Volume: theory against experiment

### wurtzite ZnSe (P63mc)
| source | value | notes |
|---|---|---|
| HSE | 23.2 Å³/atom | calculated |
| PET-MAD-S 1.6 (machine-learned potential) | 22.78 Å³/atom | calculated |
| GGA-PBE | 23.62 Å³/atom | calculated |
| expt. | 22.39 Å³/atom | diffraction |

### Heusler ScCu2In
| source | value | notes |
|---|---|---|
| GGA-PBEsol | 15.75 Å³/atom | calculated |
| HSE | 16.42 Å³/atom | calculated |
| LDA | 15.13 Å³/atom | calculated |
| expt. | 16.09 Å³/atom | diffraction |

### y-Y2Si2O7
| source | value | notes |
|---|---|---|
| HSE | 12.87 Å³/atom | calculated |
| GGA-PBEsol | 12.74 Å³/atom | calculated |
| GGA-PBE | 13.19 Å³/atom | calculated |
| expt. | 12.79 Å³/atom | diffraction |

### β-SrSi2
| source | value | notes |
|---|---|---|
| LDA | 21.55 Å³/atom | calculated |
| HSE | 22.56 Å³/atom | calculated |
| GGA-PBEsol | 22.06 Å³/atom | calculated |
| expt. | 22.63 Å³/atom | diffraction |

### hexagonal CsFeF3 (P63/mmc)
| source | value | notes |
|---|---|---|
| PBE+U | 17.01 Å³/atom | calculated |
| expt. | 16.31 Å³/atom | diffraction |

### Tl4Pd3Cl10 (I-42d)
| source | value | notes |
|---|---|---|
| r²SCAN+rVV10 | 25.48 Å³/atom | calculated |
| expt. | 26.48 Å³/atom | diffraction |

### Ba3CaSb2O9 (C2/c)
| source | value | notes |
|---|---|---|
| r²SCAN | 15.55 Å³/atom | calculated |
| expt. | 15.42 Å³/atom | 298 K, diffraction |

### C4H12N14O2 (P21/c)
| source | value | notes |
|---|---|---|
| r²SCAN+rVV10 | 8.67 Å³/atom | calculated |
| expt. | 9.15 Å³/atom | 293 K, diffraction |